Q: What does r²SCAN+SOC give for Mo4Pd4Ti3V (I4mm)?
A: The calculated VBM–CBM gap is 0.0 eV.

Task: estimate the DFT (PBEsol) result for the (11-20) surface of SrAu3 (R-3m) (4.7 Å film).
Answer: calculated VBM–CBM gap 0.0 eV

Task: estimate the DFT (PBEsol) result for the (110) surface of CrMn2Si (P4/mmm) (7.9 Å thick) (remark: doubtful).
Answer: surface energy σ 2.7 J m-2

Task: estimate the hybrid DFT (HSE06) result for Ca3MnNiO6 (R-3c) (remark: not the ground state).
Answer: largest local magnetic moment (spin contribution) 2.902 μB and median optical excitation energy 9.464 eV
When it is measured, the ordered moment is 2.2 μB (for Mn, neutron powder diffraction).

Q: What does DFT (r2SCAN) give for the (110) surface of Co2MgNb (P4/mmm) (8.6 Å thick)?
A: The density of states N(E) averaged over approximately E_F ± 0.2 eV is 0.723 states/eV per atom, the DOS spin polarization near E_F is -12.03 % and the largest local magnetic moment (spin contribution) is 1.127 μB.

Q: What does hybrid DFT (HSE06) give for a neutral Zn vacancy in Mg7Zn (P3m1) (72-atom cell, Mg-rich) (remark: doubtful: it includes the strain energy of another functional's geometry)?
A: The defect formation enthalpy ΔH_f is 0.8 eV.

Task: estimate the MS-PBEl result for Ti replacing Ge (Ti_Ge) in Cu2GeO4 (C2/c) (substituted fraction x = 1/4) (remark: doubtful: it includes the strain energy of another functional's geometry).
Answer: substitutional energy -4.0 eV

Task: estimate the DFT (r2SCAN) result for the (11-20) surface of Co3Cu3Ni (R3m) (3.7 Å thick).
Answer: surface energy σ 2.2 J m-2

Q: What does r²SCAN+SOC give for HfIrRhSn (I-4m2)?
A: The ΔH_f is -0.8 eV/atom.

Q: What does DFT (PBEsol) give for Si replacing As (Si_As) in AsCa3P2 (P-62m) (substituted fraction x = 1/6) (remark: doubtful)?
A: The net magnetic moment of the simulation cell (spin only) is 0.489 μB and the largest local magnetic moment (spin contribution) is 0.084 μB.

Q: What does DFT (r2SCAN) give for the (100) surface of AlPt8 (I4/mmm) (16.5 Å thick)?
A: The density of states N(E) averaged over approximately E_F ± 0.2 eV is 0.972 states/eV per atom.

Task: estimate the HISS+SOC result for BaMgO2 (Pnma).
Answer: calculated smallest direct gap 5.570 eV

Task: estimate the DFT (PBEsol) result for germanium ditelluride (I-42d).
Answer: ΔH_f 0.0 eV/atom

Q: What does N12 give for a neutral H interstitial in In3Ga3AlSb7 (Cm) (42-atom cell, from the pure elements) (remark: doubtful: it includes the strain energy of another functional's geometry)?
A: The defect formation enthalpy ΔH_f is 1.2 eV.

Task: estimate the PET-OMat-S (machine-learned potential) result for a neutral Fe-site vacancy (V_Fe) (site 2 of 3) in Co6Fe5Si (Immm) (24-atom supercell, referenced to the pure elements).
Answer: defect formation enthalpy ΔH_f 1.6 eV

Q: What does BEEF-vdW give for a neutral K-on-Ag antisite (K_Ag) in Ag2FeKO8V2 (P-3) (42-site supercell) (remark: not the ground state)?
A: The net magnetic moment of the simulation cell (spin only) is 15 μB and the largest local magnetic moment (spin contribution) is 3.950 μB.

Task: estimate the r²SCAN+rVV10 result for Zn replacing Tl (Zn_Tl) (6-fold site) in Br5Cs2Tl3 (C2/m) (substituted fraction x = 1/9).
Answer: calculated max. energy gap near E_F 2.461 eV and calculated HOMO-LUMO gap 0.490 eV

Task: estimate the DFT (PBEsol) result for Cu replacing Ca (Cu_Ca) in CaSe3Sn2 (C2/m) (substituted fraction x = 1/5) (remark: doubtful: the result may have an error that comes from the set-up or the analysis).
Answer: mean distance between the dopant and its 6 nearest neighbours 2.854 Å

Q: What does DFT (PBEsol) give for GeNO7SiU2 (P1) (two solute atoms near each other)?
A: The cell length a is 6.506 Å, the length of lattice vector b is 6.505 Å, the c is 7.068 Å and the shortest N–N distance is 2.700 Å.

Q: What does hybrid DFT (HSE06) give for Ge replacing Ti (Ge_Ti) in HfN4Ti2Zr (P4/mmm) (substituted fraction x = 1/8)?
A: The substitutional energy is 5.5 eV.

Task: estimate the r²SCAN+rVV10 result for NSnZr3 (Cmcm).
Answer: calculated VBM–CBM gap 0.0 eV

Q: What does hybrid DFT (HSE06) give for Cl substituting for O in NiPtO3 (R-3) (1 in 24) (remark: not the ground state)?
A: The calculated HOMO-LUMO gap is 1.991 eV, the net magnetic moment of the simulation cell (spin only) is 15 μB and the largest local magnetic moment (spin contribution) is 1.734 μB.

Task: estimate the DFT (PBEsol) result for AuLiP2 (C2/m).
Answer: calculated HOMO-LUMO gap 0.036 eV

Q: What does DFT (PBEsol) give for the (11-20) surface of AlCu2PtSc4 (R-3m) (9.2 Å thick)?
A: The work function is 3.6 eV.

Q: What does DFT (r2SCAN) give for a neutral S-site vacancy (V_S) (site 2 of 3) in Cd2S3Se3Zn4 (Pm) (24-site supercell)?
A: The average outward displacement of the defect's nearest neighbors is -0.125 Å and the largest atomic shift in the host crystal is 1.128 Å.

Task: estimate the hybrid DFT (HSE06) result for the (010) surface of CaNi2In2 (C2/m) (7.9 Å film).
Answer: calculated VBM–CBM gap 0.0 eV

Q: What does MACE-MPA-0 (machine-learned potential) give for Cl replacing S (Cl_S) (site 5 of 5) in Cd4S5Te3Zn4 (P3m1) (substituted fraction x = 1/15)?
A: The substitutional energy is -0.4 eV.

Q: What does r²SCAN+rVV10 give for Ti2Ru3Ni2Al3 (P4mm)?
A: The calculated VBM–CBM gap is 0.0 eV.

Q: What does DFT (PBEsol) give for Ag2CdGeS2Se2 (Fmm2)?
A: The atomic volume is 24 Å³ per atom.

Q: What does DFT (LDA) give for Bi replacing Ge (Bi_Ge) in a sheet of AlGe2O6Ta (substituted fraction x = 1/6) (remark: doubtful: it includes the strain energy of another functional's geometry)?
A: The substitutional energy is 2.2 eV.

Q: What does rVV10 give for Cl4ORe (I4)?
A: The calculated HOMO-LUMO gap is 0.310 eV.

Task: estimate the rev-vdW-DF2 result for a two-dimensional (2D) nanosheet of aluminium monoselenide (P6_3mc) (1-layer).
Answer: ionization potential 6.1 eV